Calculated properties

Task: estimate the r²SCAN+rVV10 result for Hf3ZrO8 (Pmm2).
Answer: cell volume per atom 11.0 A^3/atom

Task: estimate the PET-OMat-S (machine-learned potential) result for Pb2MoWO8 (No. 82).
Answer: cell volume per atom 15.6 A^3/atom

Q: What does GGA-PBEsol give for zinc germanium dinitride (No. 156)?
A: The cell volume per atom is 11.5 A^3/atom.
As measured, ZnGeN2 (Pna21) has a volume of 11.40 Å³/atom (diffraction).

Q: What does PET-OMAD-S (machine-learned potential) give for sodium tellurate(IV) (No. 28)?
A: The cell volume per atom is 15.6 A^3/atom.
Experimentally, Na2TeO3 (P21/c) has a volume of 14.67 Å³/atom (diffraction).

Q: What does CHGNet 0.3.0 (machine-learned potential) give for Ba3ZrTi2O9 (No. 99) ((001) plane strained biaxially by -2.4%)?
A: The cell volume per atom is 14.1 A^3/atom.

Task: estimate the MACE-MPA-0 (machine-learned potential) result for vacancy-ordered double perovskite Cs2PdI6 (+1% axial strain in the [110] direction).
Answer: cell volume per atom 44.7 A^3/atom

Task: estimate the SCAN result for TiNbN2 (No. 123) (-1.6% axial strain in the [001] direction).
Answer: cell volume per atom 10.0 A^3/atom

Q: What does r²SCAN give for Ta3NbC4 (C2/m) (+1.6% uniaxial strain along [010])?
A: The cell volume per atom is 11.3 A^3/atom.